Ba₂SrSn₃O₉ (Cmmm) was studied in rigid-ion Morse (force field), where its atomic volume equals 13.8 A^3/atom.
Co₂NiIn (I4/mmm) was studied in PET-OMat-S (machine-learned potential), where its atomic volume equals 13.1 A^3/atom.
Ti₃PdSi₄ (Pm) was studied in PET-MAD-S 1.6 (machine-learned potential), where its atomic volume equals 14.9 A^3/atom.
In the lab, SiO2 (P41212) shows a volume of 14.35 Å³/atom (diffraction). Within PBEsol, α-cristobalite SiO2 (P41212) is found to have an atomic volume of 14.8 A^3/atom.
When unstrained Al2Cu (I4/mcm) is measured, the volume is 14.96 Å³/atom (diffraction). Within EAM (force field), fluorite-type Al₂Cu ((001)-plane biaxial strain: +3%) is found to have an atomic volume of 15.6 A^3/atom.
Sn₄SSe₃ (Imma) was studied in LDA, where its atomic volume equals 25.0 A^3/atom.
Ag₂Cu₃Al₃ (C2/m) was studied in PET-OMat-S (machine-learned potential), where its atomic volume equals 14.7 A^3/atom.
Within rev-vdW-DF2, Ge₄SSe₃ (Pm) (uniaxial [010] strain of -1%) is found to have an atomic volume of 22.9 A^3/atom.
CuAlMo₂S₈ (P2) was studied in PET-MAD-S 1.6 (machine-learned potential), where its atomic volume equals 18.3 A^3/atom.
CsInCl₄ (P4₂/nmc) ((001)-plane biaxial strain: -0.75%) was studied in PET-OMat-S (machine-learned potential), where its atomic volume equals 41.0 A^3/atom.
TaNb₄N₅ (Cm) was studied in PBEsol, where its atomic volume equals 10.6 A^3/atom.
Within rVV10, Pb₅C₄Ge (R3m) is found to have an atomic volume of 22.2 A^3/atom.
In experiments on MgLa (Pm-3m), the volume is 31.17 Å³/atom (diffraction). Within PBEsol, B2 MgLa is found to have an atomic volume of 29.9 A^3/atom.
Within MACE-MPA-0+D3(BJ) (machine-learned potential), AlBN₂ (R3) is found to have an atomic volume of 9.7 A^3/atom.
Within PBEsol, Pb3Ge7C2 (Cm) is found to have an atomic volume of 22.8 A^3/atom.
Within PBE+D3(BJ), W₃ReS₈ (P6̄m2) is found to have an atomic volume of 17.3 A^3/atom.
La₄Se₃S₂O₂ (Amm2) was studied in MACE-MPA-0 (machine-learned potential), where its atomic volume equals 25.0 A^3/atom.
Within PET-OMAD-S+D3(BJ) (machine-learned potential), ZrSi3O8 (P-4m2) is found to have an atomic volume of 19.9 A^3/atom.
Cd₆Te₅Se (P31m) ((0001)-plane biaxial strain: +0.8%) was studied in SevenNet-l3i5 (machine-learned potential), where its atomic volume equals 35.7 A^3/atom.
In the lab, LiRhAl2 (Fm-3m) shows a volume of 13.35 Å³/atom (diffraction). LiRhAl₂ (Fm3̄m) was studied in CHGNet 0.3.0 (machine-learned potential), where its atomic volume equals 13.7 A^3/atom.
TaWMo₂Se₈ (Pmm2) ((010)-plane biaxial strain: +2.25%) was studied in PBE+D3(BJ), where its atomic volume equals 20.8 A^3/atom.
Ag5InSnSb (Pmm2) (+1.5% biaxial strain in the (001) plane) was studied in PBEsol, where its atomic volume equals 19.6 A^3/atom.
In the lab, unstrained ZrN (Fm-3m) shows a volume of 11.99 Å³/atom (diffraction). rock-salt ZrN ((001)-plane biaxial strain: +1.5%) was studied in RPBE, where its atomic volume equals 12.6 A^3/atom.
Measurements on CaFCl (P4/nmm) find a volume of 17.23 Å³/atom (diffraction). Within vdW-DF2, rorisite (CaFCl) (P4/nmm) is found to have an atomic volume of 18.4 A^3/atom.
As measured, Sr2InTaO6 (I4/m) has a volume of 13.68 Å³/atom (diffraction). Sr2InTaO6 (I4/m) was studied in PBEsol, where its atomic volume equals 13.4 A^3/atom.
Mn₂SbO₅ (P1̄) was studied in PBE+U, where its atomic volume equals 13.4 A^3/atom.
Within MEAM (force field), CoCu (P6₃/mmc) ((0001)-plane biaxial strain: +1%) is found to have an atomic volume of 11.7 A^3/atom.
As measured, KNbO3 (Amm2) has a volume of 12.94 Å³/atom (diffraction). Within PBE, KNbO3 (Amm2) is found to have an atomic volume of 13.4 A^3/atom.
As measured, KBiS2 (R-3m) has a volume of 27.18 Å³/atom (293 K, diffraction). Within PBE, beta-KBiS₂ is found to have an atomic volume of 27.9 A^3/atom.
Within SevenNet-l3i5 (machine-learned potential), CdSnZn₂O₄ (C2/m) is found to have an atomic volume of 13.1 A^3/atom.
Within rev-vdW-DF2, W₂SSe₃ (P3̄m1) (ordered P3̄m1 structure with 5% unlike-atom pairs) is found to have an atomic volume of 19.9 A^3/atom.
Experiment gives Ti3O5 (C2/m) a volume of 10.93 Å³/atom (diffraction). Ti3O5 (C2/m) was studied in PBEsol, where its atomic volume equals 10.7 A^3/atom.